Q: What does r2SCAN give for RbSb (P212121)?
A: The E_form is -0.58 eV atom⁻¹.
In experiments on RbSb (P212121), the formation enthalpy is -100 kJ/mol (298.15 K, National Bureau of Standards selected value).

Q: What does HSE06+D3 give for Cr3Si (Pm-3n)?
A: The compression modulus is 110 GPa.

Q: What does r²SCAN+rVV10 give for CsErZnTe3 (Cmcm)?
A: The a-axis lattice constant is 4.353 Å, the lattice parameter b is 16.746 Å and the cell length c is 11.537 Å.
In the lab, CsErZnTe3 (Cmcm) shows a = 4.36, b = 16.706, c = 11.534 Å (153 K, diffraction, on the paper's own axes).

Task: estimate the r²SCAN0 result for rock-salt RbI (Fm-3m) (remark: without LO-TO splitting).
Answer: highest phonon wavenumber at q = 0 (without LO–TO splitting) 75 1/cm
As measured, RbI (Fm-3m) has a highest zone-centre phonon of 76 cm⁻¹ (film, far-infrared transmission).

Task: estimate the HSE06 result for chalcopyrite CuAlSe2 (I-42d).
Answer: atomic volume 21.9 A^3/atom
When it is measured, the volume is 21.54 Å³/atom (diffraction).

Task: estimate the LDA result for SrCrO4 (P21/c).
Answer: atomic volume 13.4 A^3/atom
Experimentally, it has a volume of 14.26 Å³/atom (diffraction).

Q: What does r²SCAN+rVV10 give for ilmenite MgTiO3?
A: The compression modulus is 183 GPa.
When MgTiO3 (R-3) is measured, the bulk modulus is 161 GPa (single crystal, high-pressure single-crystal X-ray diffraction).

Task: estimate the HISS result for cubic CdTe (geometry from r2SCAN plus rVV10 nonlocal correlation).
Answer: theoretical min. direct gap 1.90 eV
Measurements on it find a band gap of 1.43 eV (zincblende, 298 K).

Task: estimate the PBEsol result for Zr2Ag (I4/mmm).
Answer: E_form -0.12 eV atom⁻¹

Task: estimate the LAK result for 2H-SnS2 (P-3m1) (remark: without LO-TO splitting).
Answer: highest phonon wavenumber at q = 0 (without LO–TO splitting) 338 1/cm
When SnS2 (P-3m1) is measured, the highest zone-centre phonon is 339 cm⁻¹ (single crystal, room-temperature far-infrared reflectivity).

Task: estimate the PBE result for Ba2ZnSi2O7 (C2/c).
Answer: optical dielectric constant 3.15

Q: What does vdW-DF-cx give for CsCl-type FeAl?
A: The spin moment at the Fe site is 0.71 μB.
Experiment gives it an ordered moment of 0 μB (for Fe).

Task: estimate the r²SCAN0 result for szomolnokite (FeSO4·H2O) (C2/c).
Answer: compression modulus 52 GPa
When it is measured, the bulk modulus is 45 GPa (high-pressure diffraction).

Q: What does rev-vdW-DF2 give for rocksalt CsF (Fm-3m)?
A: The E_form is -2.79 eV atom⁻¹.
Measurements on CsF (Fm-3m) find a formation enthalpy of -555 kJ/mol (NaCl type).

Task: estimate the r2SCAN result for KEuPSe4 (P21/m).
Answer: theoretical band gap Eg 0.00 eV
Experiment gives it a band gap of 1.88 eV.

Task: estimate the r²SCAN0 result for Ag2Nb(S2)(P2S6) (Pnma) (based on the r2SCAN crystal structure).
Answer: theoretical min. direct gap 3.59 eV